DFT results

Experiment gives GeS (Pnma) a smallest direct gap of 1.6 eV (single crystal, room-temperature absorption). PBE0 predicts that GeS (Cmc21) has a calculated min. direct gap of 2.237 eV. LC-ωPBE predicts that HgAg2SiO4 (Pmn21) has a calculated min. direct gap of 6.758 eV.